Computed values

formula, symmetry, case, method, remark, result, lab value
Yb3SnO, "Pm-3m, No. 221", -, PBE, -, mean density of states in a window of roughly ±0.2 eV centred on E_F 0.738 states/eV per atom, -
PtOS, "P3m1, No. 156", -, LDA, -, V/N 13.3 Å³ per atom, -
Zn2SSe, "P-4m2, No. 115", -, PET-MAD-S 1.6 (machine-learned potential), -, V/N 21.1 Å³ per atom, -
InGa3Al2N6, "Cm, No. 8", +2% uniaxial strain along [010], PET-OMAD-S+D3(BJ) (machine-learned potential), -, V/N 11.6 Å³ per atom, -
WMo3S8, "Pmm2, No. 25", -2% biaxial strain in the (010) plane, MACE-MPA-0+D3(BJ) (machine-learned potential), -, V/N 17.3 Å³ per atom, -
AuInAl, F-43m, -, SevenNet-l3i5 (machine-learned potential), without LO-TO splitting, highest phonon wavenumber at q = 0 (without LO–TO splitting) 148 cm⁻¹, -
Ba2MnCrO6, P4/mmm, -, AM05+U, not the ground state, mean density of states in a window of roughly ±0.2 eV centred on E_F 0.402 states/eV per atom; spin polarisation near the Fermi level 97.41 %; largest on-site spin moment 3.342 Bohr magnetons, -
TaNbN2, "Pmm2, No. 25", -, SCAN, -, formation energy from the elements -1.33 eV/atom, -
Ga6Te2Se3S, "Cm, No. 8", -, PBE+D3(BJ), -, calculated band gap 0.64 eV, -
In3As2Sb, "P3m1, No. 156", +0.75% uniaxial strain along [11-20], PBEsol, -, V/N 30.4 Å³ per atom, -
Sn4S2TeSe, Pm, -1.2% biaxial strain in the (001) plane, HSE06@PBE, "doubtful: the step to a band edge, which was taken from another method's bands, may not hold here", calculated band gap 0.75 eV, -
Ge3Sb4, "P31c, No. 159", -, MACE-MPA-0 (machine-learned potential), -, V/N 31.5 Å³ per atom, -
In2GeGa2Te5, R3m, -0.5% biaxial strain in the (0001) plane, PBEsol, -, cell parameter a 4.219 Å; unit-cell parameter c 51.59 Å; ρ 6.763 g/cc; mean nearest-neighbor separation 2.957 Å; shortest Te nearest-neighbour distance 2.878 Å; longest Te bond length in the first coordination shell 3.083 Å, -
beta-brass (CuZn), "Pm-3m, No. 221", -, PBEsol, -, V/N 12.4 Å³ per atom, volume 12.77 Å³/atom (diffraction)
ScAlN2, "R-3m, No. 166", -, GW (G₀W₀@PBE), -, calculated band gap 1.96 eV, -
cubic perovskite lead zirconate, -, -, HSE06, -, calculated band gap 3.48 eV, -